| formula | symmetry | method | remark | mean atomic volume [A^3/atom] | expt. |
|---|---|---|---|---|---|
| Rh2ZnIn5 | P4_2/m | r2SCAN+rVV10 | - | 21.2 | - |
| LaAgZn2 | Pnma | DFT (r2SCAN) | - | 20.8 | - |
| ZrSnS4 | P2_1 | hybrid DFT (HSE06) | - | 21.7 | - |
| DyAl2Si2 | P-3m1 | DFT (r2SCAN) | not the ground state | 20.3 | volume 19.93 Å³/atom (diffraction) |
| Cu2ZrS3 | C2/m | PET-OMAD-S (machine-learned potential) | - | 18.1 | - |
| Mn2Al3Cd9 | C2 | PET-OMat-S (machine-learned potential) | - | 19.7 | - |
| Ti2PBi | P6_3/mmc | PET-MAD-S 1.6 (machine-learned potential) | - | 18.7 | - |
| Rh3CoGa4 | P4/mmm | PET-OMat-S (machine-learned potential) | - | 13.5 | - |
| PtSi2 | Pnnm | DFT (r2SCAN) | - | 16.0 | - |
| Ti3Ag2Al | P4/mmm | r2SCAN+rVV10 | - | 16.6 | - |
| Zr8Cu | I4/mmm | DFT-PBEsol | - | 20.9 | - |
| WMo2Si6 | Fmmm | r2SCAN+SOC | - | 13.4 | - |
| Sr2PbB3P3O15 | C2 | hybrid DFT (HSE06) | - | 11.8 | - |
| Ba4Mg4SiGe3 | Pm | DFT (r2SCAN) | - | 28.2 | - |
| Ti2Co3Al | Cmmm | DFT (r2SCAN) | - | 12.7 | - |
| Pt6CoAl2 | Fmmm | DFT-PBEsol | - | 14.1 | - |
| Ni4CoAu2In3 | Pm | DFT-PBEsol | - | 15.8 | - |
| TaV2Co5 | Cmmm | DFT (r2SCAN) | - | 11.7 | - |
| Y3Sc3In2N8 | P2/m | DFT-PBEsol | - | 12.7 | - |
| Hf3CoNi2Al3 | P-62m | hybrid DFT (HSE06) | - | 15.4 | - |
| CsKI2O6 | Pm | DFT (r2SCAN) | - | 19.1 | - |
| Ni2GeSi | P21/m | SevenNet-l3i5 (machine-learned potential) | - | 12.9 | - |
| Sn3Sb6Te11Se | Cm | r2SCAN+rVV10 | - | 32.3 | - |
| Sc4CSeS2 | Cmmm | HISS | - | 16.9 | - |